DFT results

Within r2SCAN+rVV10, Mg₂GaPN₄ (Pc) is found to have a density of 3.89 g/cm³, an energy above competing phases of -3 meV/atom and a cohesive energy of 4.74 eV/atom.
GaTi₄N₃ (P6₃/mmc) was studied in PBEsol, where its bulk modulus equals 218 GPa.
Within r2SCAN+rVV10, Ba₃Ag₄Sn₄ (Immm) is found to have a volume of 29.5 Å³/atom.
Ti₂TaPt₅ (Ibam) was studied in r²SCAN, where its volume equals 15.7 Å³/atom.
A neutral vacant Pt site (Va(Pt)) in PtCdSi (P4/nmm) was studied in r²SCAN, where its change of the net moment by a vacancy equals 0.00 μB.
Within r2SCAN+rVV10, InBr (indium monobromide) (Cmcm) is found to have a formation energy of -0.74 eV/atom. In the lab, it shows a formation enthalpy of -175.3 kJ/mol (298 K).
Within r2SCAN+U, the Fe₉Ga₇O₂₄ (011̄) surface (P1) (remark: may be polar) is found to have a surface energy of 1.16 J/m2.
Within r²SCAN, the Rb₃Ca₂F₇ (001) surface (P4₂/mnm) is found to have an ionization energy of 6.87 eV.
Y₂Mo₂C₃ (C2/m) was studied in r²SCAN, where its formation energy equals -0.45 eV/atom.
Within r²SCAN, half-Heusler ZrIrSb is found to have a net magnetic moment of 0.00 μB/atom.
Within optB86b-vdW, Al2Te2S (Pmmn) is found to have a net magnetic moment of 0.00 μB/atom.
IrTe2 (P-3m1) was studied in r2SCAN+rVV10, where its net magnetic moment equals 0.00 μB/atom.
Within PBEsol+U+V, alpha-sodium ferrite (element: Fe) is found to have a mean U by linear response of 5.56 eV, a mean V to the ligands by linear response of 0.84 eV and a d share of the valence-band top by PBEsol+U+V of 14 %.
Within r2SCAN+rVV10, a neutral Sb vacancy in MgSb2Se4 (C2/m) (Sb-rich) is found to have a formation energy of 2.22 eV.
Within r2SCAN+rVV10, La₃InO₆ (Cmc2₁) is found to have a formation energy of -3.26 eV/atom.
Within r2SCAN+rVV10, Th3P4-type La₃Se₄ is found to have a formation energy of -2.33 eV/atom. As measured, La3Se4 (I-43d) has a formation enthalpy of -1340 kJ/mol (298 K).
Within HSE06, anti-K2NiF4-type K₄OBr₂ is found to have a calculated band gap of 2.20 eV.
the Ca₃MoO₆ (100) surface (P2₁/c) was studied in r2SCAN+rVV10, where its surface energy equals 1.21 J/m2.
Within LDA, Hg₈Bi (P1̄) is found to have a net magnetic moment of 0.00 μB/atom.
Within r2SCAN+U+rVV10, LaNiB₃O₇ (Cmme) is found to have a formation energy of -2.79 eV/atom.
YHfN2 (R-3m) was studied in r2SCAN+rVV10, where its formation energy equals -2.08 eV/atom.
the In₂Ti₅N₃ (101̄1) surface (R3̄m) was studied in PBEsol, where its surface energy equals 1.82 J/m2.
Within r²SCAN, the YBi₁₂O₂₀ (111) surface (I23) is found to have a surface energy of 0.35 J/m2.
yttrium hypocarbide electride (R3̄m) was studied in r2SCAN+D4, where its bulk modulus equals 66 GPa.
Sc5SbSe4 (Immm) was studied in r²SCAN, where its shear modulus equals 45 GPa and its Young's modulus equals 114 GPa.
Within r2SCAN+rVV10, the Zn₃Se₂S (110) surface (Cmc2₁) is found to have a surface energy of 0.54 J/m2.
Within PBEsol, Cu₁₅Te₈ (P3m1) is found to have a density of 7.83 g/cm³, an energy above competing phases of 14 meV/atom and a states at Fermi level of 0.22 per eV per atom.
A Pt-for-Ga substitution (Pt(Ga)) in GaTaO₄ (gallium orthotantalate) (Pnc2) was studied in the study of a defect (r2SCAN, against HSE06's band edges), where its defect's formation energy in mid-gap, under the growth that favours it equals 0.89 eV.
Within r2SCAN+rVV10, CuGeAsSe (R3m) is found to have a net magnetic moment of 0.00 μB/atom.
Within the study of a defect (r2SCAN, against HSE06's band edges), S in an interstitial position (Sᵢ) in rutile stannic oxide (P4₂/mnm) is found to have a defect's formation energy in mid-gap, under the growth that favours it of 2.98 eV and an interstitial's formation energy in mid-gap, from its element of 2.98 eV.
Within r2SCAN+rVV10, Sc₈CoNi₂ (C2/m) is found to have a shear modulus of 33 GPa and a Young's modulus of 87 GPa.
CeCoIn5 (P4/mmm) was studied in r²SCAN, where its density equals 7.98 g/cm³, its energy above competing phases equals -3 meV/atom, its cohesive energy equals 3.29 eV/atom and its states at Fermi level equals 0.47 per eV per atom.